Computed values

r2SCAN+D3(BJ) run on MgSnO3 [Cmcm] finished: computed E_g (direct) = 2.930 eV
HSE06 run on Sc2ZrMg [Pmmm] (remark: doubtful: the average over energy may be far from the value at the Fermi level itself, and can even change the other way) finished: D(E) averaged from about 0.2 eV below to about 0.2 eV above E_F = 1.178 states/eV per atom
PET-MAD-S 1.6+D3(BJ) (machine-learned potential) run on KRbCsSb [F4̄3m, #216] finished: Hill shear modulus = 9.05 GPa, polycrystalline Young's modulus (Hill) = 22.50 GPa, elastic stiffness constant C11 = 20.94 GPa, elastic stiffness constant C12 = 11.39 GPa, elastic stiffness constant C44 = 13.88 GPa, Hill-averaged Poisson ratio = 0.243
HSE06 run on Cd₂Zn₂SeTe₃ [C2, #5] finished: computed electronic band gap = 1.68 eV
PBEsol0 run on Au₄Mg₂Se₃S₅ [P1, #1] finished: MgAu₂Se₄–MgAu₂S₄ mixing energy (I41/a endmembers as reference) = 4.888 meV/atom
evGW0@r2SCAN run on GaAlSeS [P3m1], -3% biaxial strain in the (0001) plane finished: computed electronic band gap = 2.38 eV
PBEsol run on SnSi₄Ge₂C [Pm, #6], under biaxial strain of -1% in the (001) plane finished: D(E) averaged from about 0.2 eV below to about 0.2 eV above E_F = 0.146 states/eV per atom, elastic strain energy = 1.687 meV/atom, average in-plane stress (tensile positive) = -1.316 GPa
revTPSS run on AgYS₂ [C2/m, #12] (remark: doubtful: it includes the strain energy of another functional's geometry) finished: E_form = -1.34 eV per atom
MS2 run on VP [P63/mmc], started as wurtzite finished: D(E) averaged from about 0.2 eV below to about 0.2 eV above E_F = 0.855 states/eV per atom, Fermi velocity averaged over the Fermi surface = 2.271 10⁵ m/s, energy per atom referenced to the NiAs-type structure = 453.8 meV/atom
PBEsol run on Zn₂CdMg₂PbSe₆ [Cm, #8] (remark: doubtful: the cell and its end members may not have kept one structure) finished: PbCd₃Zn₂Se₆–PbMg₃Zn₂Se₆ mixing energy (Cm endmembers as reference) = 4.837 meV/atom
PBEsol run on Ba₃AsCl₃ [Pm3̄m, #221] finished: softest optical mode frequency at q = 0 (negative if unstable) = 38.44 cm-1, refractive index difference n_e − n_o = 0.000
HSE06+D3(BJ) run on Y2H2SeS3 [Pm], +1.5% uniaxial strain along [010] finished: softest optical mode frequency at q = 0 (negative if unstable) = 55.16 cm-1
PBE0 run on rock salt calcium telluride [Fm3̄m, #225], +4.5% biaxial strain in (110), no Poisson relaxation finished: computed E_g (direct) = 3.726 eV
AM05 run on NbK₃S₄ [I4̄3m, #217], fixed Tl₃NbS₄ cell finished: computed electronic band gap = 2.19 eV
PET-OMat-S (machine-learned potential) run on Cr₅V₃ [P4/mmm, #123] finished: E_form = -0.08 eV per atom
PBEsol run on LuNaO₂ [P6₃/mmc, #194] finished: static dielectric constant = 14.9
r2SCAN+rVV10 run on Mo₂ZnMgN₄ [P3̄m1, #164] finished: computed electronic band gap = 0.87 eV
B1WC run on Ga₄NP₃ [P3m1, #156] (remark: doubtful: the k-mesh, or the interpolation on it, may be too coarse) finished: computed electronic band gap = 0.37 eV
PET-MAD-S 1.6 (machine-learned potential) run on AlMoTi₂N₂ [Imm2, #44] finished: mean atomic volume = 12.0 Å3/atom
r²SCAN run on AlW₂ [I4/mmm, #139], fixed V₂Al cell finished: average nearest-neighbour interatomic distance = 2.609 angstrom, average of the 14 shortest interatomic distances from the W site = 2.804 angstrom
PBEsol run on Ga₂InP₃ [Cc, #9] finished: highest zone-center phonon frequency of the computed cell = 375.0 cm-1
r²SCAN run on CTi2 [P-3m1] finished: softest optical mode frequency at q = 0 (negative if unstable) = 252.5 cm-1
SCAN run on Al₃P₂As [P4̄m2, #115] finished: hole effective mass (harmonic mean over directions) = 0.371 m_e
DD-r2SCANH run on Mg2PN3 [Cmc21], +1% biaxial strain in the (100) plane finished: computed E_g (direct) = 6.801 eV
r²SCAN run on SnSiGe₂ [Pm, #6], +2% [010] uniaxial strain finished: computed electronic band gap = 0.00 eV
r²SCAN run on alpha-cadmium sulphate [Pmn2₁, #31] finished: mean atomic volume = 12.2 Å3/atom [measured: volume = 12.12 Å³/atom (diffraction)]
LDA run on BaBi2Al2O7 [R32], -1.5% biaxial strain in the (0001) plane finished: computed E_g (direct) = 3.481 eV
HSE12s run on W₂B₃ [Imm2, #44] finished: D(E) averaged from about 0.2 eV below to about 0.2 eV above E_F = 0.215 states/eV per atom
LDA run on Ni₂Co [Fmmm, #69] finished: D(E) averaged from about 0.4 eV below to about 0.4 eV above E_F = 1.300 states/eV per atom, degree of spin polarisation around E_F = -58.32 %, maximum local spin moment = 1.617 μ_B
r2SCAN+D3(BJ) run on MoTiS₂Te₂ [P3m1, #156], [112̄0]–[0001] shear strain: +4.5% finished: D(E) averaged from about 0.2 eV below to about 0.2 eV above E_F = 0.241 states/eV per atom, elastic strain energy = 1.380 meV/atom, shear stress = 0.370 GPa
r²SCAN run on PdRuSc₂ [P4/mmm, #123], fixed Sc₂RuNi cell finished: D(E) averaged from about 0.2 eV below to about 0.2 eV above E_F = 0.278 states/eV per atom
MACE-MPA-0 (machine-learned potential) run on AuMoNbTa [F4̄3m, #216] finished: elastic stiffness constant C11 = 189.0 GPa, elastic stiffness constant C12 = 218.9 GPa, elastic stiffness constant C44 = 52.50 GPa